DFT results

When LaRh (space group Cmcm, orthorhombic) is calculated with DFT-PBE, the volume is 23.9 Å3/atom.
We ran DFT (LDA) on gallium nitride and found that its volume is 11.1 Å3/atom. Measurements on it find a volume of 11.52 Å³/atom (diffraction).
When rhombohedral potassium iodate (space group R3m, rhombohedral) is calculated with B3LYP, the volume is 19.4 Å3/atom. In the lab, KIO3 (P1) shows a volume of 17.78 Å³/atom (diffraction).
When Heusler Co2TiSi is calculated with MS2, the volume is 11.7 Å3/atom.
When trirutile-type magnesium tantalate is calculated with DFT-PBEsol, the volume is 11.4 Å3/atom. In experiments on MgTa2O6 (P42/mnm), the volume is 11.38 Å³/atom (diffraction).
We ran vdW-DF3-opt2 on spinel zinc thiochromite and found that its volume is 17.5 Å3/atom. In experiments on ZnCr2S4 (Fd-3m), the volume is 17.78 Å³/atom (diffraction).
When nickel orthoborate kotoite is calculated with PBE+U, the volume is 9.5 Å3/atom. In experiments on it, the volume is 9.07 Å³/atom (diffraction).
We ran DFT-HSE06 on monoclinic HfO2 (space group P21/c) and found that its volume is 11.5 Å3/atom. As measured, it has a volume of 11.53 Å³/atom (diffraction).